Simulation summary

Within r2SCAN, the point defect Ni$_\text{Co}$ in cubic HfCo$_{2}$ [#227] (sublattice concentration 1/16) is found to have a density of states within about 0.4 eV of the Fermi level of 0.794 states/eV per atom, a spin polarisation near the Fermi level of -31.27 % and a largest spin moment on one atom of 1.281 μB. A neutral Cu vacancy in Cu [Fm-3m] (27-atom cell) was studied in PBEsol, where its density of states within about 0.4 eV of the Fermi level equals 0.270 states/eV per atom. Within optB88-vdW, the point defect Br$_\text{S}$ (next to 2 Mo and 1 Sn) in orthorhombic SnMoS$_{4}$ [#59] (sublattice concentration 1/16) is found to have a density of states within about 0.4 eV of the Fermi level of 0.312 states/eV per atom. Within PBEsol, Al [Fm-3m] is found to have a density of states within about 0.4 eV of the Fermi level of 0.408 states/eV per atom, a shear modulus (Hill average) of 29.74 GPa, a Young's modulus (Hill average) of 79.54 GPa, an elastic constant C11 of 112.8 GPa, an elastic constant C12 of 65.91 GPa and an elastic constant C44 of 34.84 GPa. When it is measured, the shear modulus is 24.5 GPa (annealed), the Young's modulus is 70 GPa (fcc), the C11 is 106.8 GPa (fcc, 298 K), the C12 is 61.3 GPa (fcc) and the C44 is 28.4 GPa (fcc, single crystal, 298 K). Within GFN1-xTB (tight binding), the neutral point defect V$_\text{Ge}$ (site 1 of 2) in R8 Ge (biaxial ε$_{∥}$ = +1% on (0001), 32 atoms/cell) is found to have a density of states within about 0.4 eV of the Fermi level of 0.279 states/eV per atom. Within PBE+D3(BJ), the point defect Sb$_\text{Se}$ (next to 1 Mo and 2 W) in orthorhombic TaWMo$_{2}$Se$_{8}$ [#25] (sublattice concentration 1/16) (remark: doubtful) is found to have a density of states within about 0.4 eV of the Fermi level of 0.395 states/eV per atom. Within LDA, infinite-layer SrFeO$_{2}$ is found to have a density of states within about 0.4 eV of the Fermi level of 0.489 states/eV per atom, a spin polarisation near the Fermi level of -65.09 % and a largest spin moment on one atom of 2.758 μB. As measured, it has an ordered moment of 3.6 μB (for Fe, 10 K, neutron powder diffraction). Within PBEsol, orthorhombic RuIr$_{3}$O$_{8}$ [#65] is found to have a density of states within about 0.4 eV of the Fermi level of 0.485 states/eV per atom. The point defect As$_\text{Se}$ in trigonal NbMoS$_{3}$Se [#156] (sublattice concentration 1/4) was studied in PBE+D3(BJ), where its density of states within about 0.4 eV of the Fermi level equals 0.406 states/eV per atom. Within r2SCAN, a neutral B interstitial in Li [Fm-3m] (36-atom cell) is found to have a density of states within about 0.4 eV of the Fermi level of 0.429 states/eV per atom. orthorhombic ordered Mg$_{0.5}$Zn$_{0.5}$ [#38] was studied in rSCAN, where its density of states within about 0.4 eV of the Fermi level equals 0.272 states/eV per atom. The neutral point defect Y$_\text{Zn}$ in tetragonal Y$_{2}$RhZn [#123] (periodic cell with 32 atoms) was studied in PBE, where its density of states within about 0.4 eV of the Fermi level equals 0.760 states/eV per atom. The point defect P$_\text{S}$ (next to 1 Cu and 3 Zn) in trigonal CuZnS$_{2}$ [#156] (12.5% P-doped, under +2% (0001) epitaxial strain) was studied in r2SCAN, where its density of states within about 0.4 eV of the Fermi level equals 0.593 states/eV per atom. The neutral point defect V$_\text{Cd}$ in hexagonal Ag$_{3}$Cd [#194] (periodic cell with 24 atoms) was studied in LDA (remark: doubtful), where its density of states within about 0.4 eV of the Fermi level equals 0.310 states/eV per atom. MgSiTe3 [R3m, rhombohedral] was studied in LDA, where its density of states within about 0.4 eV of the Fermi level equals 0.521 states/eV per atom. Within PBEsol, PtLi2H2 [I4/mmm] is found to have a density of states within about 0.4 eV of the Fermi level of 0.101 states/eV per atom.